First-principles data

HoPO4 [I41/amd] by revTPSS => volume 12 Å³ per atom; vs expt.: volume = 11.86 Å³/atom (diffraction)
B1 muriate of potash by revPBE => formation energy -1.9 eV per atom; vs expt.: formation enthalpy = -436.75 kJ/mol (298.15 K)
TiFe [Pm-3m] by r²SCAN+D4 => bulk modulus 209 GPa
CZSiS [Pmn2_1] by SCAN => volume 18 Å³ per atom; vs expt.: volume = 18.26 Å³/atom (296 K, diffraction)
aluminium trichloride [C2/m] by PBE0 => lattice constant a 5.973 Å, lattice constant b 10.345 Å, lattice constant c 6.995 Å, cell angle β 105.70 degrees; vs expt.: a = 5.914, b = 10.234, c = 6.148 Å (diffraction structure refinement, on the paper's own axes)
antifluorite dimagnesium plumbide by OFR2 => longitudinal speed of sound 3.90 km/s, transverse speed of sound 2.41 km/s, Debye temperature 267 K; vs expt.: Debye temperature = 244 K
Pb3Sc5 [P6_3/mcm] by BLYP => magnetic moment 0.0 μB per atom
HgIn2Te4 [I-42m] by r²SCAN, corrected for spin-orbit coupling => formation energy -0.4 eV per atom
rutile MnF2 [P42/mnm], on the r2SCAN+U structure by G₀W₀@r²SCAN => theoretical band gap 6.1 eV; vs expt.: band gap = 9.0 eV (rutile)
L21 SnTiCo2 by vdW-DF3-opt2 => magnetic moment 0.5 μB per atom; vs expt.: saturation moment per atom = 0.49 μB
A15 V3Ge by vdW-DF2 => lattice constant a 4.849 Å; vs expt.: a = 4.769 Å (beta-W type (A15), X-ray diffraction)
anatase (titanium(IV) oxide) by r²SCANh => lattice constant a 3.766 Å, lattice constant c 9.562 Å; vs expt.: a = 3.782, c = 9.502 Å (anatase, single crystal, diffraction)
Pt3Er [Pm-3m] by PBE0 => volume 17 Å³ per atom; vs expt.: volume = 16.63 Å³/atom (diffraction)
iron(II) metasilicate orthopyroxene by HSE06 => volume 11 Å³ per atom; vs expt.: volume = 10.94 Å³/atom (diffraction)
HgIn2S4 [Fd-3m], on the r2SCAN structure by an optimally tuned hybrid with spin-orbit coupling => theoretical least direct gap 1.77 eV; vs expt.: smallest direct gap = 1.75 eV (optical reflection)
uranium trisilicide [Pm-3m] by optB88-vdW => spin moment of U 0.00 μB